{"compound": "PtAl4Si", "space_group": "P4/mmm", "method": "PET-OMat-S (machine-learned potential)", "Hill-averaged shear modulus GH [GPa]": 37.50, "E_VRH [GPa]": 98.97, "second-order elastic constant C11 [GPa]": 151.8, "second-order elastic constant C12 [GPa]": 65.74, "second-order elastic constant C13 [GPa]": 69.62, "second-order elastic constant C33 [GPa]": 115.3}
{"compound": "rock-salt tin(II) selenide", "system": "rock-salt (B1) input geometry", "method": "rev-vdW-DF2", "Hill-averaged shear modulus GH [GPa]": 30.63, "E_VRH [GPa]": 76.75, "energy relative to the Cmcm phase [meV atom⁻¹]": -8.85, "ν (Hill average)": 0.253, "longitudinal wave speed cL in a polycrystal [km/s]": 3.925, "transverse wave speed cT in a polycrystalline solid [km/s]": 2.257, "expt.": "SnSe (Pnma): Poisson's ratio = 0.37 (ultrasonic pulse echo), longitudinal speed of sound = 2730 m/s, or 2.73 km/s (ultrasonic pulse echo), transverse speed of sound = 1250 m/s (ultrasonic pulse echo); SnSe (α, Pnma): shear modulus = 16 GPa, Young's modulus = 39 GPa"}
{"compound": "rhombohedral Al6N5As", "space_group": "R3, #146", "method": "PET-OMAD-S (machine-learned potential)", "Hill-averaged shear modulus GH [GPa]": 87.81, "E_VRH [GPa]": 222.4, "second-order elastic constant C11 [GPa]": 291.9, "second-order elastic constant C12 [GPa]": 116.0, "second-order elastic constant C13 [GPa]": 80.27, "second-order elastic constant C33 [GPa]": 291.5}
{"compound": "tetragonal Ag2Pd5Te", "space_group": "I4mm, #107", "method": "SevenNet-0 (machine-learned potential)", "Hill-averaged shear modulus GH [GPa]": 19.80, "E_VRH [GPa]": 56.08, "second-order elastic constant C11 [GPa]": 112.4, "second-order elastic constant C12 [GPa]": 107.9, "second-order elastic constant C13 [GPa]": 105.4, "second-order elastic constant C33 [GPa]": 163.8}
{"compound": "orthorhombic NaAgBaSe2", "space_group": "Cmme, #67", "system": "using the BaAgCuSe2 cell parameters", "method": "SevenNet-l3i5+D3(BJ) (machine-learned potential)", "Hill-averaged shear modulus GH [GPa]": 17.86, "E_VRH [GPa]": 48.97, "ν (Hill average)": 0.371, "longitudinal wave speed cL in a polycrystal [km/s]": 3.813, "transverse wave speed cT in a polycrystalline solid [km/s]": 1.729, "elastic-constant Debye temperature TD [K]": 202.1}
{"compound": "tetragonal Zn2SeO", "space_group": "P-4m2, #115", "method": "MACE-MPA-0 (machine-learned potential)", "Hill-averaged shear modulus GH [GPa]": 28.02, "E_VRH [GPa]": 75.31, "second-order elastic constant C11 [GPa]": 135.4, "second-order elastic constant C12 [GPa]": 53.50, "second-order elastic constant C13 [GPa]": 66.94, "second-order elastic constant C33 [GPa]": 88.75}
{"compound": "TaIr2Co", "space_group": "Amm2", "system": "on the lattice of MoIr2Co", "method": "MACE-MPA-0 (machine-learned potential)", "Hill-averaged shear modulus GH [GPa]": 163.6, "E_VRH [GPa]": 431.6, "ν (Hill average)": 0.320, "longitudinal wave speed cL in a polycrystal [km/s]": 5.712, "transverse wave speed cT in a polycrystalline solid [km/s]": 2.942, "elastic-constant Debye temperature TD [K]": 409.8}
{"compound": "monoclinic Co2Nb", "space_group": "C2/m, #12", "method": "PET-OMat-S (machine-learned potential)", "Hill-averaged shear modulus GH [GPa]": 85.43, "E_VRH [GPa]": 225.2, "ν (Hill average)": 0.318, "longitudinal wave speed cL in a polycrystal [km/s]": 5.950, "transverse wave speed cT in a polycrystalline solid [km/s]": 3.075, "elastic-constant Debye temperature TD [K]": 436.9, "expt.": "Co2Nb (MgCu2 type, Fd-3m): Debye temperature = 495 K (calorimetric, extrapolated to 0 K); Co2Nb (Fd-3m): Young's modulus = 290 GPa (nanoindentation)"}
{"compound": "orthorhombic Al5CoPdSr", "space_group": "Imm2, #44", "method": "PET-OMat-S (machine-learned potential)", "Hill-averaged shear modulus GH [GPa]": 38.76, "E_VRH [GPa]": 98.22, "ν (Hill average)": 0.267, "longitudinal wave speed cL in a polycrystal [km/s]": 5.293, "transverse wave speed cT in a polycrystalline solid [km/s]": 2.984, "elastic-constant Debye temperature TD [K]": 373.7}
{"compound": "Mg2Pd2Ga3", "space_group": "C2/m", "method": "SevenNet-l3i5 (machine-learned potential)", "Hill-averaged shear modulus GH [GPa]": 15.84, "E_VRH [GPa]": 44.62, "ν (Hill average)": 0.408, "longitudinal wave speed cL in a polycrystal [km/s]": 3.999, "transverse wave speed cT in a polycrystalline solid [km/s]": 1.574, "elastic-constant Debye temperature TD [K]": 204.7}
{"compound": "orthorhombic HgCd2S3", "space_group": "Imm2, #44", "method": "DFT (r2SCAN)", "Hill-averaged shear modulus GH [GPa]": 16.27, "E_VRH [GPa]": 44.75, "ν (Hill average)": 0.375, "longitudinal wave speed cL in a polycrystal [km/s]": 3.810, "transverse wave speed cT in a polycrystalline solid [km/s]": 1.703}
{"compound": "orthorhombic copper cadmium germanium sulfide (Cu2CdGeS4)", "space_group": "Aem2, #39", "method": "PET-MAD-S 1.6 (machine-learned potential)", "Hill-averaged shear modulus GH [GPa]": 26.52, "E_VRH [GPa]": 70.69, "maximum zone-centre vibrational frequency of the computational cell [cm⁻¹]": 360.3, "total energy with respect to the I-42m-ordered phase [meV atom⁻¹]": 23.71, "ν (Hill average)": 0.333, "longitudinal wave speed cL in a polycrystal [km/s]": 4.792}
{"compound": "Mn2FeGa", "space_group": "F-43m", "method": "DFT (r2SCAN)", "remark": "doubtful", "Hill-averaged shear modulus GH [GPa]": 52.57, "E_VRH [GPa]": 129.0, "second-order elastic constant C11 [GPa]": 93.71, "second-order elastic constant C12 [GPa]": 71.22, "second-order elastic constant C44 [GPa]": 126.4, "ν (Hill average)": 0.227}
{"compound": "monoclinic Sn5Se5S", "space_group": "Cm, #8", "method": "PET-OMAD-S (machine-learned potential)", "Hill-averaged shear modulus GH [GPa]": 15.37, "E_VRH [GPa]": 40.73, "ν (Hill average)": 0.325, "longitudinal wave speed cL in a polycrystal [km/s]": 3.173, "transverse wave speed cT in a polycrystalline solid [km/s]": 1.616, "elastic-constant Debye temperature TD [K]": 181.6}
{"compound": "cubic P2Ir2O7", "space_group": "Fd-3m, #227", "method": "MACE-MPA-0 (machine-learned potential)", "Hill-averaged shear modulus GH [GPa]": 90.71, "E_VRH [GPa]": 235.3, "second-order elastic constant C11 [GPa]": 360.9, "second-order elastic constant C12 [GPa]": 109.3, "second-order elastic constant C44 [GPa]": 72.71, "ν (Hill average)": 0.297}
{"compound": "Cd2HgZnSe4", "space_group": "Ima2", "method": "Stillinger-Weber (force field)", "Hill-averaged shear modulus GH [GPa]": 27.89, "E_VRH [GPa]": 71.93, "maximum zone-centre vibrational frequency of the computational cell [cm⁻¹]": 301.5, "total energy with respect to the Amm2-ordered phase [meV atom⁻¹]": -0.834, "ν (Hill average)": 0.289, "longitudinal wave speed cL in a polycrystal [km/s]": 3.858}